Calculated properties

| compound | space group | system | experimental value | method | remark | result |
|---|---|---|---|---|---|---|
| CdSnPAs | No. 160 | - | - | PET-OMAD-S (machine-learned potential) | - | softest optical mode frequency at q = 0 (negative if unstable) 37.07 cm-1 |
| WMo3Se2Te6 | No. 156 | V_Mo (q = 0) (site 1 of 3), 36-atom cell, from the pure elements | - | r2SCAN+rVV10 | - | energy of formation 3.95 eV |
| Nb2AsP | No. 44 | (0 1 0) surface plane, 6.8 Å film | - | PBE | doubtful: it includes the strain energy of another functional's geometry | surface energy per unit area 2.42 J m-2 |
| RuCoNi2Si8 | No. 166 | - | - | PBE | - | V/N 13.6 Å3/atom |
| GaP | - | - | bulk modulus 88.7 GPa | PBE+D3(BJ) | - | bulk modulus K 86 GPa |
| Ti2S2TeSe | No. 6 | - | - | PBE+D3(BJ) | - | N(E) within ~0.4 eV of E_F 0.374 states/eV per atom; mixing energy relative to TiSSe and TiSTe in the P3m1 structure -0.558 meV/atom |
| MgCdS2 | P3m1 | - | - | PW91 | doubtful: it includes the strain energy of another functional's geometry | E_form -1.08 eV atom⁻¹ |
| alpha-PbF2 | No. 62 | (0 1 0) surface plane, 5.8 Å film | - | RPBE | - | ionization potential (IP) 5.95 eV |
| ZrTiSi4 | No. 22 | (1 1 0) surface plane, 4.3 Å film | - | PET-OMAD-S (machine-learned potential) | doubtful: the cells may differ in a second way, such as a distortion that only some of them made, so their differences needn't come from the stated change | surface energy per unit area 1.99 J m-2 |
| CeAgZnAs2 | No. 156 | Ag_As (q = 0) (4-fold site), 30-atom cell | - | PBE | doubtful: the moment doesn't fit the electron count, so bands are partly filled on this k-mesh | net μ_spin per cell 6.143 μB; largest atomic spin magnetic moment 0.903 μB |
| CuPt-ordered InGaSb2 | - | S_Sb (next to 3 Ga and 1 In), 1 in 14 | - | MACE-MPA-0 (machine-learned potential) | - | substitution energy -0.09 eV |
| MoSe2 | - | P_Se in a sheet, 12.5% P | - | PBE | doubtful | WF 5.42 eV |
| MgHg2 | No. 139 | (1 0 0) surface plane, 9.8 Å film | - | PBE | doubtful | N(E) within ~0.2 eV of E_F 0.431 states/eV per atom |
| HfTi3O8 | No. 65 | N_O (site 2 of 3), 12.5% N | - | LAK | - | theoretical largest eigenvalue gap in the neighborhood of the Fermi level 1.258 eV; theoretical ε(lowest unoccupied) − ε(highest occupied) 1.055 eV |
| LiGaS2 | P-3m1 | (10-10) surface, 12.2 Å film | - | PBE+D3(BJ) | - | ionization potential (IP) 6.23 eV |
| RuCo6 | No. 12 | - | - | PBEsol | - | minimum interatomic distance 2.419 Å |